Task: estimate the SOGGA result for tetragonal Ba$_2$Ca$_2$PBiS (space group I4mm, no. 107) (remark: doubtful: the gap is so narrow that the bands may be inverted).
Answer: directionally averaged hole effective mass (harmonic mean) 0.173 m_e

Task: estimate the SOGGA result for rhombohedral Cu$_4$CdMg$_2$O$_7$ (space group R3m, no. 160) (remark: doubtful: it includes the strain energy of another functional's geometry).
Answer: heat of formation -1.08 eV per atom

Q: What does GGA-PBEsol give for cubic spinel Ga$_2$ZnO$_4$?
A: The conduction-band effective mass is 0.23 m_e.

Q: What does SevenNet-l3i5 (machine-learned potential) give for Ti7Nb6 (space group R-3m)?
A: The V/N is 18.2 Å^3/atom.

Task: estimate the r2SCAN meta-GGA result for orthorhombic Au$_2$Cu$_3$Pd$_3$ (space group Cmmm, no. 65) (+1% biaxial strain in the (001) plane).
Answer: average DOS within approximately ±0.2 eV of the Fermi level 0.407 states/eV per atom, elastic strain energy 1.312 meV per atom and average in-plane stress (tensile positive) 1.239 GPa

Task: estimate the HSE06 hybrid DFT result for SrZrSbAsO8 (space group Cm).
Answer: lattice parameter along the a axis 8.662 angstrom, b-axis lattice constant 5.793 angstrom, unit-cell edge length c 7.616 angstrom, mass per unit volume 4.376 g/cc, mean nearest-neighbour distance 1.847 angstrom and conventional-cell β 90.78 deg

When PbTe (Fm-3m) is measured, the volume is 29.18 Å³/atom (diffraction).
Q: What does DFT-LDA give for hexagonal PbTe (space group P6$_3$/mmc, no. 194) (started as NiAs type)?
A: The V/N is 32.7 Å^3/atom.

Q: What does r2SCAN meta-GGA give for MgSiO$_3$ post-perovskite (space group Cmcm, no. 63) (at 3 GPa)?
A: The median optical transition energy is 14.60 eV.

Q: What does r2SCAN meta-GGA give for orthorhombic PdGe?
A: The largest Pd–ligand distance in the first coordination shell is 2.987 angstrom.

Q: What does r2SCAN meta-GGA give for tetragonal Al$_2$Mn (space group P4/mmm, no. 123) (on the lattice of MnGa2)?
A: The bulk modulus B is 89 GPa.

Task: estimate the N12 result for monoclinic GaAl$_3$Sr$_2$Se$_8$ (space group Pm, no. 6).
Answer: conduction-band effective mass 0.57 m_e

Q: What does HSE06 hybrid DFT give for rhombohedral Sn$_4$Rh$_3$ (space group R-3m, no. 166)?
A: The heat of formation is -0.50 eV per atom.

Q: What does GGA-PBEsol give for orthorhombic NiPtCo$_2$Si$_4$ (space group Amm2, no. 38)?
A: The V/N is 11.9 Å^3/atom.

Task: estimate the LAK result for Ti2Ta2N3 (space group I4/mmm) (remark: doubtful: it includes the strain energy of another functional's geometry).
Answer: heat of formation -1.34 eV per atom

Experiment gives PdCo (Fm-3m) at ambient pressure a saturation moment per atom of 1.16 μB (extrapolated to 0 K and infinite field, magnetic induction).
Task: estimate the r2SCAN meta-GGA result for rhombohedral PdCo (space group R-3m, no. 166) (at 12 GPa).
Answer: magnetic moment per atom 1.10 Bohr magnetons per atom

Q: What does GGA-PBEsol give for tetragonal Zn$_2$Cu$_4$MnMg (space group P4/mmm, no. 123) (+1.5% biaxial strain in the (100) plane)?
A: The average DOS within approximately ±0.4 eV of the Fermi level is 0.366 states/eV per atom, the maximum local spin moment is 3.429 μ_B, the elastic strain energy is 3.404 meV per atom and the average in-plane stress (tensile positive) is 2.916 GPa.

Q: What does r2SCAN meta-GGA give for monoclinic HfCrCN (space group P2$_1$/c, no. 14)?
A: The average DOS within approximately ±0.4 eV of the Fermi level is 0.215 states/eV per atom, the spin polarization near the Fermi level is 51.88 %, the maximum local spin moment is 2.500 μ_B and the relative energy E$_{rel}$ (reference: I-4m2 ordering) is 0.729 meV per atom.

Task: estimate the MS1 result for BaSnHf2O6 (space group Fm-3m).
Answer: V/N 14.2 Å^3/atom

Task: estimate the r2SCAN meta-GGA result for orthorhombic Pt$_3$ReO$_6$ (space group Cmmm, no. 65).
Answer: average DOS within approximately ±0.2 eV of the Fermi level 0.390 states/eV per atom

Q: What does rSCAN give for Ba3Pb5O8 (space group I4mm)?
A: The heat of formation is -1.85 eV per atom.

Task: estimate the DFT-LDA result for monoclinic C$_{18}$H$_8$N$_4$O$_2$ (space group C2/m, no. 12) (at 2 GPa).
Answer: calculated min. direct gap 1.190 eV

In the lab, C22H14 (P-1) at ambient pressure shows a volume of 9.94 Å³/atom (200 K, diffraction).
Q: What does SCAN+rVV10 give for triclinic C$_{22}$H$_{14}$ (space group P-1, no. 2) (at 1 GPa)?
A: The V/N is 8.3 Å^3/atom.

Q: What does AM05 give for BaSrScRuO6 (space group F-43m) (remark: not the ground state)?
A: The average DOS within approximately ±0.2 eV of the Fermi level is 0.373 states/eV per atom, the spin polarization near the Fermi level is 27.60 % and the maximum local spin moment is 1.443 μ_B.

Q: What does HSE06@PBE give for an isolated sheet of BiOBr?
A: The E$_{vac}$ − E$_{CBM}$ is 4.58 eV.